Calculated properties

| Crystal | Symmetry | Case | Method | Remark | Result | measured |
|---|---|---|---|---|---|---|
| ZrTa4C3 | P63/mmc | Ge_C (site 1 of 2), 5.56% Ge doping | rSCAN | - | density of states within about 0.4 eV of the Fermi energy 0.476 states/eV per atom | - |
| La2AuGa7 | P-4m2 | - | SOGGA | - | density of states within about 0.4 eV of the Fermi energy 0.312 states/eV per atom | - |
| MnAl12 | Im-3 | - | LDA | - | density of states within about 0.4 eV of the Fermi energy 0.305 states/eV per atom | - |
| Y8Si5As | I-4 | - | r2SCAN+SOC | - | density of states within about 0.4 eV of the Fermi energy 0.580 states/eV per atom | - |
| La8As4PSe3 | R-3m | - | AM05 | - | density of states within about 0.4 eV of the Fermi energy 0.356 states/eV per atom | - |
| Ta4V3 | C2/m | - | r2SCAN | - | density of states within about 0.4 eV of the Fermi energy 1.434 states/eV per atom | - |
| Ca3Cu3Zn8 | C2/m | neutral V_Cu (4-fold site), 28-site supercell | optB88-vdW | - | density of states within about 0.4 eV of the Fermi energy 0.408 states/eV per atom | - |
| Ru5Pt7 | Cm | neutral C interstitial, 36-atom cell | OFR2 | - | density of states within about 0.4 eV of the Fermi energy 1.024 states/eV per atom | - |
| Ni6Ga2N | Fm-3m | - | PBEsol | - | density of states within about 0.4 eV of the Fermi energy 0.640 states/eV per atom | - |
| Co6NiCu3 | P3m1 | Mn_Cu (site 2 of 3), 8.33% Mn doping | PBEsol | - | density of states within about 0.4 eV of the Fermi energy 0.957 states/eV per atom; spin polarization P close to the Fermi level -51.69 %; total magnetic moment per cell 42.85 μB; largest single-site spin moment (m_max) 3.001 μB | - |
| VCrIr6 | P-6m2 | - | r2SCAN+rVV10 | - | density of states within about 0.4 eV of the Fermi energy 0.608 states/eV per atom | - |
| Nb3WV2C6 | Pm | - | HSE06 | - | density of states within about 0.4 eV of the Fermi energy 0.340 states/eV per atom | - |
| Nb3MoS7Se | R3m | neutral S vacancy (site 1 of 7), 36-atom cell | rVV10 | - | density of states within about 0.4 eV of the Fermi energy 0.648 states/eV per atom | - |
| Sc3Pd2Zn7 | C2/m | neutral V_Sc (15-fold site), 36-site supercell | HSE06 | - | density of states within about 0.4 eV of the Fermi energy 0.480 states/eV per atom | - |
| Ir2RhGa4 | I4/mmm | Ru_Rh, site fraction 1/4 | HSE06 | - | density of states within about 0.4 eV of the Fermi energy 0.303 states/eV per atom | - |
| Ti2Ni | Fd-3m | vanadium substituting for Ti (6-fold site), site fraction 1/16 | r2SCAN+rVV10 | - | density of states within about 0.4 eV of the Fermi energy 1.310 states/eV per atom | - |
| Rh6PtGa | C2/m | neutral V_Ga, 32-site supercell | HISS | - | density of states within about 0.4 eV of the Fermi energy 0.721 states/eV per atom | - |
| AgCuTl2Cl6 | I4/mmm | Ga substituting for Tl, 1 in 8 | PBEsol | - | density of states within about 0.4 eV of the Fermi energy 0.246 states/eV per atom | - |
| PdAl3 | P21/m | Zn substituting for Al (3-fold site), 1 in 36 | WC | - | density of states within about 0.4 eV of the Fermi energy 0.261 states/eV per atom | - |
| FeCo2 | R3m | neutral Co vacancy (6-fold site), 24-atom cell | GAM | - | density of states within about 0.4 eV of the Fermi energy 0.964 states/eV per atom; spin polarization P close to the Fermi level -73.73 %; total magnetic moment per cell 48.91 μB; largest single-site spin moment (m_max) 3.013 μB | - |
| Sc5ZrP6 | C2/m | - | PBEsol | doubtful | density of states within about 0.4 eV of the Fermi energy 0.214 states/eV per atom | - |
| Ti4RuNi3Si4 | Pm | Sb_Si (site 4 of 4), site fraction 1/8 | r2SCAN+rVV10 | - | density of states within about 0.4 eV of the Fermi energy 0.614 states/eV per atom | - |
| NbMoAs2 | Pc | - | LDA | - | density of states within about 0.4 eV of the Fermi energy 0.527 states/eV per atom | - |
| GdRu2Si2 | I4/mmm | - | PBEsol+SOC | - | density of states within about 0.4 eV of the Fermi energy 0.558 states/eV per atom; largest single-site spin moment (m_max) 6.769 μB; highest atom-resolved orbital moment mL in absolute value 0.026 μB | ordered moment = 6.98 μB (tetragonal ThCr2Si2-type, for Gd, 5 K, neutron powder diffraction) |
| ordered Zr0.5Ti0.5Te0.5SeS0.5 | P2/m | - | r2SCAN+rVV10 | - | density of states within about 0.4 eV of the Fermi energy 0.265 states/eV per atom | - |
| MnP-type PdSi | Pnma | - | rev-vdW-DF2 | - | density of states within about 0.4 eV of the Fermi energy 0.283 states/eV per atom | - |
| Pd2Au4In3 | C2/c | - | PBEsol | - | density of states within about 0.4 eV of the Fermi energy 0.305 states/eV per atom | - |
| Pt5CdP | P4/mmm | neutral Cd-on-P antisite, 28-atom cell | PBEsol+SOC | - | density of states within about 0.4 eV of the Fermi energy 0.611 states/eV per atom | - |
| Zr5Ti3N8 | P4/mmm | - | BEEF-vdW | - | density of states within about 0.4 eV of the Fermi energy 0.396 states/eV per atom | - |
| ordered Sn0.25Ge0.75Te | Amm2 | - | HSE06 | - | density of states within about 0.4 eV of the Fermi energy 0.179 states/eV per atom | - |
| CaScCu2Ga2 | P-3m1 | neutral V_Ca, 36-site supercell | r2SCAN | - | density of states within about 0.4 eV of the Fermi energy 0.511 states/eV per atom | - |
| MgRuAs | P-62m | - | HSE06 | - | density of states within about 0.4 eV of the Fermi energy 0.321 states/eV per atom | - |